DFT results

AlGaSTe (space group P3m1, trigonal), (0001) biaxial strain, ε = -1.6%
functional: PBEsol on HSE06 bands + spin-orbit coupling
remark: doubtful
orientation-averaged mobility of holes at 300 K: 207.3 cm2/V·s
average hole mobility in the strained plane at 300 K: 310.7 cm2/V·s
hole drift mobility perpendicular to the plane of strain (T = 300 K): 0.355 cm2/V·s

Ir4La2Nb3Ta (space group C222, orthorhombic)
functional: r²SCAN
unit-cell parameter a: 6.342 Å
b: 10.59 Å
cell length c: 6.332 Å
crystallographic density Dx: 11.76 g/cm3
nearest-neighbor distance averaged over all atoms: 2.754 Å

dimagnesium silicide (space group Fm-3m, cubic), (111) biaxial strain, ε = -1%
functional: PBEsol
mean atomic volume: 20.7 Å^3/atom
measured: unstrained Mg2Si (Fm-3m): volume 21.22 Å³/atom (diffraction)

AgAu4In (space group C2/m, monoclinic), uniaxially strained by -1.6% along [001]
functional: PBEsol
mean atomic volume: 17.5 Å^3/atom

AgInO8Te2 (space group C2/m, monoclinic)
functional: PBEsol
mean atomic volume: 16.0 Å^3/atom

F6FeRb (space group R-3m, rhombohedral)
functional: HSE06
remark: without LO-TO splitting
highest Γ-point phonon frequency: 686 1/cm

LaAgOSe (space group P4/nmm)
functional: rMS-RPBEl
calculated band-gap energy: 1.46 eV

Li2Rb2SeTe (space group Imma, orthorhombic)
functional: PET-OMat-S (machine-learned potential)
formation enthalpy: -1.12 eV atom⁻¹

strontium gallate (space group Pnma, orthorhombic)
functional: HSE06+BSE
refractive index at λ = 589 nm from the Bethe–Salpeter equation: 2.020

HfWSe4 (space group C2/m)
functional: r2SCAN+rVV10
mean atomic volume: 22.6 Å^3/atom

AuFeNi (space group I4mm, tetragonal)
functional: RPA@PBEsol
remark: doubtful: it includes the strain energy of another functional's geometry
formation enthalpy: 0.05 eV atom⁻¹

AgLaPbSeTe2 (space group Cmcm, orthorhombic)
functional: r²SCAN
formation enthalpy: -1.02 eV atom⁻¹

InSb (space group Cmcm)
functional: LDA (VWN)
DOS within ~0.4 eV of EF: 0.421 states/eV per atom

Rh3Ti5 (space group Im-3m, cubic)
functional: HSE06
calculated band-gap energy: 0.00 eV

As3Ba4BiCd2 (space group Cm, monoclinic)
functional: MACE-MPA-0 (machine-learned potential)
VRH shear modulus G: 14.73 GPa
Young's modulus (Voigt–Reuss–Hill average): 37.81 GPa
max. Γ phonon freq. (computed cell): 143.0 1/cm
mixing enthalpy with respect to Cmc21 Ba2CdBi2 and Cmc21 Ba2CdAs2: 6.916 meV/atom
Poisson's ratio from the Hill-averaged bulk and shear moduli: 0.283
longitudinal acoustic velocity (polycrystalline average): 2.935 km s⁻¹

Pd2Ti (space group Fmmm, orthorhombic)
functional: PBEsol+DMFT
calculated band-gap energy: 0.00 eV